First-principles data

| Formula | Symmetry | Functional | Remark | Mean atomic volume [Å^3/atom] | experiment |
|---|---|---|---|---|---|
| CsUAuTe3 | Cmcm | DFT (PBEsol) | - | 33.9 | - |
| BeAg₂SnS₄ | I-4 | DFT (r2SCAN) | - | 21.2 | - |
| Ti₂Co₅Cu | I4/mmm | EAM (force field) | - | 12.7 | - |
| PtAg₃ | Pm-3m | EAM (force field) | - | 15.9 | - |
| Ga₄Al₂P₃Sb₂As | R3 | DFT (r2SCAN) | - | 23.4 | - |
| CsLiCl2 | P4/nmm | PET-OMAD-S (machine-learned potential) | - | 27.4 | - |
| La₃In₂ | Immm | DFT (PBEsol) | - | 30.5 | - |
| Y₃Sc₂AlIn₂N₈ | P2/m | DFT (r2SCAN) | - | 12.6 | - |
| PtAuAg₂ | C2/m | DFT (r2SCAN) | - | 16.7 | - |
| Ta₄NbMo₂ | Cmmm | HSE12s+SOC | - | 17.6 | - |
| ordered Mg₀.₆Cd₀.₂Zn₀.₂S₀.₆Se₀.₄ | Cm | hybrid DFT (HSE06) | - | 24.0 | - |
| UPb₂TeO₈ | P2₁/c | r²SCAN+rVV10 | - | 14.7 | volume = 14.77 Å³/atom (296 K, diffraction) |
| VAlF₅ | Immm | CHGNet 0.3.0 (machine-learned potential) | - | 12.6 | - |
| Lu4Sc2IrO12 | P1 | r²SCAN+D3(BJ) | - | 12.2 | - |
| Sr₂Ni₂As₂N | C2/m | DFT (PBEsol) | - | 18.2 | - |
| ordered MoSi₁.₅Ge₀.₅ | Amm2 | MACE-MPA-0 (machine-learned potential) | - | 14.0 | - |
| Sr₂YScAu₄Zn₄ | C2/m | SOGGA11 | - | 23.8 | - |
| Zr₅NbC₅ | C2/m | SevenNet-0 (machine-learned potential) | - | 14.0 | - |
| Mg₂GaAl₂ | P2/m | DFT (r2SCAN) | - | 18.4 | - |
| CoRh3Te4Br4 | R3m | r²SCAN+rVV10 | - | 24.8 | - |
| TlMnAsI₆ | P312 | PET-OMat-S (machine-learned potential) | - | 41.9 | - |
| TlCuZrSe₃ | Cmcm | DFT (PBEsol) | - | 22.8 | - |
| Hf3Zn2In | P4/mmm | hybrid DFT (HSE06) | - | 19.3 | - |
| Sc₄Y₄As₄BiSb₃ | R3m | DFT (r2SCAN) | - | 25.2 | - |
| NbCoGe | F-43m | OFR2 | - | 15.0 | - |
| MgPb₂SnSe₄ | C2/m | r²SCAN+rVV10 | - | 26.3 | - |
| PdCu₅Ag₃ | Imm2 | DFT (PBEsol) | - | 13.6 | - |
| CaMnAsH | P4/nmm | DFT (PBEsol) | - | 14.6 | - |
| Be₂CdSe₃ | Fdd2 | DFT (PBEsol) | - | 20.1 | - |
| Gd₄MnFe₃Si₄ | I-42m | MACE-MPA-0 (machine-learned potential) | - | 18.1 | - |
| Ti₄CuNiAl₆ | P-3m1 | EAM (force field) | doubtful: it relaxed to a cell whose proportions differ from the given one's by over 8% | 16.0 | - |
| Zr₄GaSnC₂ | P-6m2 | DFT (PBEsol) | - | 17.1 | - |